Calculated properties

We ran r²SCAN on Co₃Ru [Pm3̄m] (remark: doubtful: it includes the strain energy of another functional's geometry) and found that its energy of formation is 0.13 eV/atom.
When CdSeSnTe [P4/nmm] is calculated with DFT-LDA (remark: doubtful: it includes the strain energy of another functional's geometry), the energy of formation is -0.31 eV/atom.
We ran PW91 on Co₃Li₂O₈Ta [R3̄m] (remark: doubtful: it includes the strain energy of another functional's geometry) and found that its energy of formation is -1.76 eV/atom.
When Se₄TaV [P6̄m2] is calculated with PBE+D3(BJ), the energy of formation is -0.75 eV/atom.
When magnesium phosphide [Pn3̄m] is calculated with PBE+D3, the energy of formation is -0.53 eV/atom. Measurements on Mg3P2 (cubic, Ia-3) find a formation enthalpy of -466 kJ/mol, or -0.966 eV/atom.
When O₆SiSn₂Zr [Amm2] is calculated with GGA-PBEsol (remark: doubtful: it includes the strain energy of another functional's geometry), the energy of formation is -2.26 eV/atom.
When BiGa₄P₃ [P4̄m2] is calculated with revPBE (remark: doubtful: it includes the strain energy of another functional's geometry), the energy of formation is -0.24 eV/atom.
When MoNi₆Si₆ [P6/mmm] is calculated with GGA-PBEsol, the energy of formation is -0.56 eV/atom.
We ran SCAN on MoNbSe₃Te [P3m1] (remark: doubtful: it includes the strain energy of another functional's geometry) and found that its energy of formation is -0.63 eV/atom.
We ran GGA-PBE on CrCoAs [P4/nmm] (remark: doubtful: it includes the strain energy of another functional's geometry) and found that its energy of formation is -0.04 eV/atom.
When NbSe₄W [P6̄m2] is calculated with DFT-LDA (remark: doubtful: it includes the strain energy of another functional's geometry), the energy of formation is -0.69 eV/atom.
When paraelectric LN [R3̄c] is calculated with r²SCAN (remark: doubtful: it includes the strain energy of another functional's geometry), the energy of formation is -2.68 eV/atom. Experimentally, LiNbO3 (rhombohedral, R3c) has a formation enthalpy of -1342 kJ/mol (powder, 298 K, oxide melt solution calorimetry with thermochemical cycle).
We ran WC on C₄MoSi₂W [P3m1] (P3m1 atomic arrangement with 10% mixed pairs) (remark: doubtful: it includes the strain energy of another functional's geometry) and found that its energy of formation is 0.19 eV/atom.
When Sr3Hf2SnO9 [P4/mmm] is calculated with MACE-MPA-0 (machine-learned potential), the energy of formation is -3.13 eV/atom.
When NbSi₄Ti₂Zr [Pm] is calculated with r²SCAN+rVV10 (remark: doubtful: it includes the strain energy of another functional's geometry), the energy of formation is -0.80 eV/atom.
We ran GGA-PBEsol on CoCu [P6₃/mmc] and found that its energy of formation is 0.15 eV/atom.